Calculated properties

Nb$_5$Ti (No. 12)
functional: HISS
V/N: 17.7 Å³ per atom

AlAuSe$_2$ (No. 115)
functional: DFT (LDA)
V/N: 21.4 Å³ per atom

ZnBaAsF (No. 129)
functional: DFT (LDA)
V/N: 20.1 Å³ per atom

yttrium(III) selenide (Y$_2$Se$_3$) (No. 12), +3% isotropic strain within the (001) plane
functional: DFT-PBEsol
V/N: 28.7 Å³ per atom

Zr2N2Se (P63/mmc), +1% biaxial strain in the (0001) plane
functional: DFT-PBEsol
V/N: 15.1 Å³ per atom

Zn$_2$SrBa (No. 123)
functional: DFT-r2SCAN
V/N: 31.6 Å³ per atom

PbCdS$_2$ (No. 123)
functional: DFT-r2SCAN
V/N: 23.5 Å³ per atom

SnGeSi6 (Pm)
functional: r2SCAN50+SOC
V/N: 21.5 Å³ per atom

ZnAg$_2$SiS$_2$TeSe (No. 1)
functional: DFT-HSE06
V/N: 23.9 Å³ per atom

In3BiSb4O12 (P1)
functional: DFT-r2SCAN
V/N: 17.9 Å³ per atom

alpha-silver gallium oxide, uniaxial [1$\bar{1}$00] strain of +1.5%
functional: BEEF-vdW
V/N: 12.8 Å³ per atom
measured: unstrained AgGaO2 (Pna21): volume = 13.59 Å³/atom (293 K, diffraction)

stannite-type ZnCu$_2$SiTe$_4$, uniaxial [110] strain of -0.75%
functional: B3LYP
V/N: 28.3 Å³ per atom

PtRu (No. 123)
functional: HSEsol
V/N: 13.8 Å³ per atom

SrPdAgGe2 (F222)
functional: MACE-MPA-0 (machine-learned potential)
V/N: 21.2 Å³ per atom

Au$_3$RbTe$_2$ (No. 164)
functional: r2SCAN+rVV10
V/N: 31.9 Å³ per atom

PtAgRuTi (No. 47)
functional: DFT-PBEsol
V/N: 14.7 Å³ per atom

In$_2$Pt$_3$S$_2$ (No. 166)
functional: PET-OMAD-S (machine-learned potential)
V/N: 18.9 Å³ per atom

aluminum monoxide (AlO) (No. 44)
functional: SG4
V/N: 14.6 Å³ per atom

Sr2AuAg (P4/mmm)
functional: PET-OMAD-S (machine-learned potential)
V/N: 27.4 Å³ per atom

AlGa$_2$BSb$_4$ (No. 156), -1% isotropic strain within the (0001) plane
functional: OFR2
V/N: 25.5 Å³ per atom

ZrVAs (I4/mmm)
functional: r2SCAN+D3(BJ)-ATM
V/N: 16.5 Å³ per atom

hafnium germanate (HfGeO$_4$) (No. 47)
functional: DFT-r2SCAN
V/N: 11.0 Å³ per atom
measured: HfGeO4 (I41/a): volume = 10.34 Å³/atom (diffraction)

SnAu$_4$Sb (No. 99)
functional: MACE-MPA-0 (machine-learned potential)
V/N: 21.4 Å³ per atom

Al$_2$GaInP$_4$ (No. 111), uniaxial [001] strain of +1.6%
functional: PET-OMAD-S (machine-learned potential)
V/N: 21.6 Å³ per atom